Calculated properties

Calculations on the (10-10) face of AlFe3Sc2 (P6_3/mmc, #194) (8.6 Å film) with DFT (PBEsol) yield a density of states within about 0.2 eV of the Fermi energy of 1.031 states/eV per atom, a DOS spin polarization near E_F of -19.77 % and a largest single-site spin moment (m_max) of 2.241 μ_B.
With HSE06 hybrid DFT, we obtain for a slab model of the (110) surface of RhTa4 (about 10 Å thick ({310} on the underlying cubic axes), with Ti for the outermost Ta) a density of states within about 0.2 eV of the Fermi energy of 0.752 states/eV per atom.
Calculations on the (010) face of In2Cu3Pd4 (C2/m, #12) (8.1 Å film) with DFT (PBEsol) yield a density of states within about 0.2 eV of the Fermi energy of 0.447 states/eV per atom.
With optB88-vdW, we obtain for a slab model of the (010) surface of Rh2Sc7Se2 (about 14 Å thick (on the ordered crystal's own axes), with Ir for the outermost Rh) a density of states within about 0.2 eV of the Fermi energy of 0.947 states/eV per atom.
Calculations on the (110) face of Fe2VNb (P4/mmm, #123) (3.9 Å film) with DFT-LDA (remark: doubtful) yield a density of states within about 0.2 eV of the Fermi energy of 1.328 states/eV per atom, a DOS spin polarization near E_F of -15.06 % and a largest single-site spin moment (m_max) of 0.942 μ_B.
Calculations on the (110) face of PdCoV2 (P4/mmm, #123) (7.4 Å film) with DFT-LDA yield a density of states within about 0.2 eV of the Fermi energy of 1.165 states/eV per atom.
Calculations on a slab model of the (100) surface of In3Pd2 (about 11 Å thick, with Tl for the outermost In) with r2SCAN meta-GGA yield a density of states within about 0.2 eV of the Fermi energy of 0.333 states/eV per atom.
Calculations on HfSbTe (Immm, #71) with TM yield a density of states within about 0.2 eV of the Fermi energy of 0.174 states/eV per atom.
Calculations on the (001) surface of ScHfAg (Pnma) (12.1 Å film) with r2SCAN meta-GGA yield a density of states within about 0.2 eV of the Fermi energy of 1.503 states/eV per atom.
Calculations on the (100) surface of Ti2Pt2Pd (P4/mbm) (10.9 Å film) with DFT-LDA yield a density of states within about 0.2 eV of the Fermi energy of 1.103 states/eV per atom.
With DFT-LDA, we obtain for the (0001) face of In3Rh2 (P-3m1, #164) (21.9 Å film) a density of states within about 0.2 eV of the Fermi energy of 0.548 states/eV per atom.
With DFT-LDA, we obtain for the (100) surface of VNi3 (Pmmn) (8.1 Å film) a density of states within about 0.2 eV of the Fermi energy of 0.923 states/eV per atom.
Calculations on the (11-20) face of Ag2PdBa (R-3m, #166) (4.6 Å film) with DFT (PBEsol) yield a density of states within about 0.2 eV of the Fermi energy of 0.485 states/eV per atom.
Calculations on the (110) face of HgEu (Pm-3m, #221) (8.1 Å film) with HSE06 hybrid DFT (remark: doubtful) yield a density of states within about 0.2 eV of the Fermi energy of 0.701 states/eV per atom.
Calculations on the (11-20) face of Pt2YMgSi2 (P-3m1, #164) (10.5 Å film) with HSE06 hybrid DFT yield a density of states within about 0.2 eV of the Fermi energy of 0.383 states/eV per atom.
Calculations on Al2Ag5 (I4/mmm, #139) with DFT-LDA yield a density of states within about 0.2 eV of the Fermi energy of 0.257 states/eV per atom.
Calculations on the (100) surface of Ge2Te2S (Cmc21) (7.7 Å film) with DFT (PBEsol) yield a density of states within about 0.2 eV of the Fermi energy of 0.420 states/eV per atom.
Calculations on HfNbSn (I4/mmm) with HSE06 hybrid DFT yield a density of states within about 0.2 eV of the Fermi energy of 0.368 states/eV per atom.
Calculations on a two-dimensional (2D) nanosheet of TaTe2 (tantalum(IV) telluride) (R3m, #160) (3 layers) with r2SCAN+rVV10 yield a density of states within about 0.2 eV of the Fermi energy of 0.865 states/eV per atom.
With HSE03, we obtain for NbV2C2 (R-3m) a density of states within about 0.2 eV of the Fermi energy of 0.394 states/eV per atom.
With PBEsol+SOC, we obtain for the (100) face of Ag2TbSi2 (I4/mmm, #139) (4.1 Å film) a density of states within about 0.2 eV of the Fermi energy of 1.857 states/eV per atom, a largest single-site spin moment (m_max) of 5.607 μ_B and a largest absolute orbital contribution to an atom's magnetic moment of 1.736 μ_B.
Calculations on VNb2TaN4 (P-6m2, #187) with DFT (PBEsol) yield a density of states within about 0.2 eV of the Fermi energy of 0.150 states/eV per atom, a G_H of 236.0 GPa, a Young's modulus (Voigt–Reuss–Hill average) of 576.0 GPa, an elastic modulus C11 of 617.9 GPa, an elastic modulus C12 of 213.2 GPa and an elastic modulus C13 of 151.0 GPa.
With DFT (PBEsol), we obtain for the (110) surface of BaLa2Zn3 (P4/mmm) (5.3 Å film) (remark: doubtful) a density of states within about 0.2 eV of the Fermi energy of 1.417 states/eV per atom.
Calculations on PtMn3 (Pm-3m, #221) with HSEsol (remark: doubtful: the result may owe much to the strain of another method's geometry) yield a density of states within about 0.2 eV of the Fermi energy of 0.240 states/eV per atom, a DOS spin polarization near E_F of -8.31 % and a largest single-site spin moment (m_max) of 3.812 μ_B. Measurements on it find an ordered moment of 3 μB (for Mn, give or take 0.3, at 77 K, by neutron diffraction, on a powder).